Al1 Ir1 Ru1 Ti1 [P4mm], +3.6% isotropic strain within the (110) plane; PBEsol; lattice strain perpendicular to the (110) planes -2.575 %
cinnabar-type HgSe; PBEsol; volume per atom 25.4 Å3/atom; vs experimental value: HgSe (F-43m): volume = 27.98 Å³/atom (diffraction)
ScCu2 [I4/mmm], at 5 GPa; PBEsol; near-Fermi-level density of states (DOS, window half-width ≈ 0.2 eV) 0.378 states/eV per atom; average v_F 5.069 10⁵ m/s; m.p. 1254 K; vs experimental value: ScCu2 (I4/mmm) at ambient pressure: melting point = 1263 K
C1 Si1 [P3m1], +0.75% isotropic strain within the (0001) plane; PBE; volume per atom 10.6 Å3/atom; vs experimental value: unstrained C1 Si1 (R3m): volume = 10.33 Å³/atom (diffraction)
Hf1 O5 W1 [C2], ε_biax = +3.6% in the (100) plane, all other strains zero; r²SCAN (remark: doubtful); directional harmonic mean hole mass ⟨1/m_h*⟩⁻¹ 3.020 mₑ
ordered PdNi3Ge3.5Si0.5 [Pm], ε_biax = +1% in the (001) plane, all other strains zero; rSCAN; near-Fermi-level density of states (DOS, window half-width ≈ 0.4 eV) 0.298 states/eV per atom
ordered WGe0.8Si1.2 [Cm]; PBEsol; E_f -0.26 eV per atom
Br1 Ca1 Sb1 [Fmmm]; PET-MAD-S 1.6 (machine-learned potential); E_f -1.31 eV per atom
WMoO6 [Cmm2], -3% uniaxial strain along [001]; PBE; E(ε) − E(0) 2.779 meV atom⁻¹; σ_uniaxial (tensile > 0) -1.710 GPa
brannerite-type ZnV2O6 [C2/m], -2.4% strain applied along the [010] axis; r²SCAN; cell length a 9.373 Å; lattice constant b 3.413 Å; unit-cell edge length c 6.686 Å; ρ 4.411 g cm⁻³; mean NN distance 1.743 Å; min. V–1NN distance 1.675 Å; vs experimental value: ZnV2O6 (monoclinic ambient phase, C2/m): a = 9.265, b = 3.524, c = 6.589 Å (300 K, powder XRD, on the paper's own axes); unstrained ZnV2O6 (C2): density = 4.38 g/cm³ (single crystal, X-ray density)
Sn3Ge4Te7 [C2/m]; optB86b-vdW (remark: doubtful: it includes the strain energy of another functional's geometry); E_f -0.20 eV per atom
wurtzite CdS [P63mc]; PET-OMAD-S (machine-learned potential); volume per atom 24.8 Å3/atom; vs experimental value: volume = 25.12 Å³/atom (diffraction)
B2 N1 Sb1 [R3m]; MACE-MPA-0 (machine-learned potential) (remark: doubtful: it relaxed to a cell whose proportions differ from the given one's by over 8%; without LO-TO splitting); highest optical phonon frequency at Γ 1000 1/cm
I-AuBr [I41/amd]; optB88-vdW; volume per atom 29.0 Å3/atom; vs experimental value: volume = 27.85 Å³/atom (diffraction)
CsGaOSe [Pmm2]; SCAN; near-Fermi-level density of states (DOS, window half-width ≈ 0.2 eV) 0.121 states/eV per atom
Ge1 Mg1 O3 [Cm]; SevenNet-0 (machine-learned potential); volume per atom 11.3 Å3/atom; vs experimental value: Ge1 Mg1 O3 (C2/c): volume = 10.88 Å³/atom (293 K, diffraction)
ordered Hf0.5Zr0.5GeO4 [Cm], with the lattice vectors of HfZrTi2O8; PBE; mean NN distance 1.964 Å; mean distance between the germanium site and the 6 closest atoms 1.972 Å
ordered Hf0.25Ti1.75N [Imm2], +2.25% shear, axes [010] and [001]; PET-OMAD-S (machine-learned potential); E(ε) − E(0) -3.923 meV atom⁻¹; τ 0.510 GPa
Sr2TiRuO6 [I4/m]; LDA (VWN); computed bandgap 0.00 eV
Rb2KInF6 [Fm-3m], +1.2% biaxial strain in the (001) plane; PBEsol; volume per atom 19.3 Å3/atom; vs experimental value: unstrained Rb2KInF6 (Fm-3m): volume = 18.78 Å³/atom (298 K, diffraction)
Ga1 O4 Ta1 [C2]; TPSS (remark: doubtful: it includes the strain energy of another functional's geometry); E − E(P3121 ordering) 17.99 meV atom⁻¹
Al5 Ga1 N3 P3 [Cm], +0.5% isotropic strain within the (001) plane; PBE0@PBE; computed E_g (direct) 1.747 eV
Al1 S1 [P63mc]; r2SCAN+D3(BJ)-ATM; directional harmonic mean hole mass ⟨1/m_h*⟩⁻¹ 0.720 mₑ
ZrSeTe, sheet; PBE (remark: doubtful); EA 5.26 eV
Li1 Mn1 Sb2 [P4/nmm]; PBEsol (remark: doubtful); near-Fermi-level density of states (DOS, window half-width ≈ 0.2 eV) 0.610 states/eV per atom
SrCu2O2 [I41/amd]; PBE; cell length a 5.552 Å; unit-cell edge length c 9.862 Å; ρ 5.391 g cm⁻³; mean NN distance 1.979 Å; vs experimental value: a = 5.48, c = 9.82 Å, density = 5.51 g/cm³ (single crystal, direct density measurement)
Mo1 P3 Ta1 W1 [P3m1], +4.5% strain applied along the [0001] axis; PET-MAD-S 1.6 (machine-learned potential); volume per atom 15.1 Å3/atom
NaCo5O3F5 [Cm], -1.5% uniaxial strain along [010]; PBE (remark: not the ground state); volume per atom 11.7 Å3/atom
Ge2 Hf1 N4 [Cc], +1.5% isotropic strain within the (100) plane; B3LYP; computed bandgap 3.03 eV
Ti5SiN8 [F-43m], +1% biaxial strain in the (001) plane; GFN1-xTB (tight binding); E(ε) − E(0) 1.517 meV atom⁻¹; average in-plane stress (σ_xx + σ_yy)/2 (tensile > 0) 2.592 GPa
Bi2 Ge1 S2 Te2 [I-4m2], at 6 gigapascals; MACE-MPA-0 (machine-learned potential); volume per atom 27.4 Å3/atom
SrAl4 [I4/mmm], +1.5% uniaxial strain along [001]; PBE; min. optical phonon freq. at Γ (imag. as negative) 69.36 1/cm